{"formula": "high-temperature tetragonal NbPO5", "expt.": "NbPO5 (P4/n): volume 11.97 Å³/atom (298 K, diffraction)", "xc": "MACE-MPA-0 (machine-learned potential)", "volume [Å³ per atom]": 12.8}
{"formula": "Mg3Zn3Te2Se4", "sg": "Cm", "xc": "PBEsol", "hole mass (harmonic mean over directions) [m_e]": 0.331, "shear modulus (Hill average) [GPa]": 17.69, "Young's modulus (Hill average) [GPa]": 47.50, "highest zone-centre vibration of the computed cell [cm⁻¹]": 306.9, "energy of mixing from MgZnTe2 and MgZnSe2 in the P3m1 structure [meV/atom]": 7.397, "Poisson's ratio (Hill average)": 0.342}
{"formula": "Mg3H2Cl4", "sg": "I4/mmm", "xc": "PET-OMat-S (machine-learned potential)", "elastic constant C44 [GPa]": 8.34, "Poisson's ratio (Hill average)": 0.268, "longitudinal speed of sound in a polycrystal [km/s]": 4.947, "transverse speed of sound in a polycrystal [km/s]": 2.786, "elastic Debye temperature [K]": 327.6}
{"formula": "VNiF", "sg": "R3m", "xc": "PBE", "density of states within about 0.2 eV of the Fermi level [states/eV per atom]": 0.995, "mean Fermi velocity [10⁵ m/s]": 2.501}
{"formula": "(11-20)-oriented beta-NaS surface", "case": "11.3 Å thin film", "xc": "LDA", "calculated band gap [eV]": 1.07}
{"formula": "(100)-oriented Ga4AlP2As3 surface", "sg": "I-4m2", "case": "7.9 Å thin film", "xc": "PBE", "ionization energy [eV]": 5.15}
{"formula": "K2AlInTe4", "sg": "I-42m", "xc": "PBEsol", "hole mass (harmonic mean over directions) [m_e]": 0.593, "shear modulus (Hill average) [GPa]": 12.28, "Young's modulus (Hill average) [GPa]": 30.57, "highest zone-centre vibration of the computed cell [cm⁻¹]": 296.6, "energy of mixing from KInTe2 and KAlTe2 in the I4/mcm structure [meV/atom]": 2.679, "Poisson's ratio (Hill average)": 0.245}
{"formula": "GeSiO4", "sg": "Cmmm", "xc": "PBEsol", "volume [Å³ per atom]": 8.6}
{"formula": "cubic CdS", "sg": "F-43m", "expt.": "volume 24.81 Å³/atom (diffraction)", "xc": "Stillinger-Weber (force field)", "volume [Å³ per atom]": 24.8}
{"formula": "(110)-oriented rock-salt InN surface", "case": "9.8 Å thin film", "xc": "optB86b-vdW", "work function [eV]": 4.64}
{"formula": "Hf2ZrTiCl12", "sg": "P-31m", "xc": "HSE06", "remark": "doubtful: the k-mesh, or the interpolation on it, may be too coarse", "magnetic moment [μB per atom]": 0.06}
{"formula": "(11-20)-oriented Hg2STe surface", "sg": "R3m", "case": "4.3 Å thin film", "xc": "PBE+D3", "ionization energy [eV]": 5.12}
{"formula": "(110)-oriented Fe2RuPb surface", "sg": "Fm-3m", "case": "6.5 Å thin film", "xc": "PBE", "magnetic moment [μB per atom]": 1.59}
{"formula": "C", "sg": "R-3m", "case": "freestanding sheet, 2-layer stack", "xc": "LDA", "cleavage energy [J/m²]": 0.20}
{"formula": "(11-20)-oriented Al2AsSb surface", "sg": "R3m", "case": "4.2 Å thin film", "xc": "PBE", "electron affinity [eV]": 3.68}
{"formula": "(11-20)-oriented GaAlN2 surface", "sg": "P3m1", "case": "7.9 Å thin film", "xc": "HSE06@PBE", "calculated band gap [eV]": 3.29}
{"formula": "Y3In2N5", "sg": "Immm", "xc": "LDA", "remark": "doubtful", "hole mass (harmonic mean over directions) [m_e]": 0.458}
{"formula": "zinc-blende GaP", "sg": "F-43m", "case": "(110) surface, 11.7 Å film", "expt.": "surface energy 1.9 J/m² (zinc-blende, (110) face)", "xc": "PBE", "surface energy [J/m²]": 0.75}
{"formula": "Co3S4", "sg": "I41/amd", "case": "gallium-on-cobalt substitution (Ga_Co) (4-fold site), 1/12 substitution", "xc": "PBEsol", "remark": "doubtful: it includes the strain energy of another functional's geometry", "substitution energy [eV]": 0.15}
{"formula": "Cd3ZnS4", "sg": "P-43m", "case": "neutral cadmium self-interstitial (Cd_i), 32-site supercell", "xc": "GLLB-SC", "calculated widest gap near the Fermi level [eV]": 1.626, "calculated gap between filled and empty levels [eV]": 1.626}
{"formula": "tetragonal WO3", "sg": "P4/ncc", "expt.": "WO3 (monoclinic, P21/c): formation enthalpy -842.7 kJ/mol (298 K)", "xc": "vdW-DF-cx", "remark": "doubtful: it includes the strain energy of another functional's geometry", "formation energy [eV per atom]": -2.28}
{"formula": "GeSi3C3Sn", "sg": "Cm", "case": "neutral missing germanium atom (v_Ge), 32-atom supercell, elemental reference states", "xc": "PBEsol", "formation energy [eV]": 1.45}
{"formula": "AgCuIn2Te4", "sg": "I-4", "case": "germanium-on-indium substitution (Ge_In) (site 1 of 2), 1/8 substitution", "xc": "PBEsol", "remark": "doubtful", "net spin moment of the cell [μB]": 0.451, "largest spin moment on one atom [μB]": 0.062}
{"formula": "HfZrSe4", "sg": "C2/m", "case": "freestanding sheet, 2-layer stack", "xc": "GLLB-SC", "calculated smallest direct gap [eV]": 0.998}
{"formula": "Nb3Ga2", "sg": "P4/mbm", "case": "hafnium-on-niobium substitution (Hf_Nb) (4-fold site), 1/18 substitution", "xc": "PBE", "density of states within about 0.4 eV of the Fermi level [states/eV per atom]": 0.459}
{"formula": "BaSrZr2O6", "sg": "I-42m", "xc": "rigid-ion Morse (force field)", "elastic constant C44 [GPa]": 77.80, "Poisson's ratio (Hill average)": 0.244, "longitudinal speed of sound in a polycrystal [km/s]": 7.080, "transverse speed of sound in a polycrystal [km/s]": 4.121, "elastic Debye temperature [K]": 558.0}
{"formula": "CuSe2", "sg": "Pnnm", "case": "(010) surface, 15.3 Å film", "xc": "PBEsol", "surface energy [J/m²]": 0.29}
{"formula": "(110)-oriented zinc-blende ZnTe surface", "case": "12.9 Å thin film", "expt.": "ZnTe (F-43m): electron affinity 3.5 eV (approximate value)", "xc": "HSE06", "electron affinity [eV]": 3.02}
{"formula": "In5AlAs4P2", "sg": "Pmm2", "case": "zinc-on-indium substitution (Zn_In) (site 2 of 3), 1/10 substitution", "xc": "r²SCAN+rVV10", "remark": "doubtful: it includes the strain energy of another functional's geometry", "substitution energy [eV]": 0.72}
{"formula": "Sn2S3Se", "sg": "Pmc21", "case": "freestanding sheet, 2-layer stack", "xc": "optB88-vdW", "remark": "doubtful", "electron affinity [eV]": 5.84}
{"formula": "hexagonal perovskite CsMgCl3", "case": "neutral missing chlorine atom (v_Cl), 30-atom supercell, elemental reference states", "xc": "PBE", "formation energy [eV]": 4.26}
{"formula": "(001)-oriented ZrPtSi surface", "sg": "Pnma", "case": "18.8 Å thin film", "xc": "PBEsol", "work function [eV]": 3.98}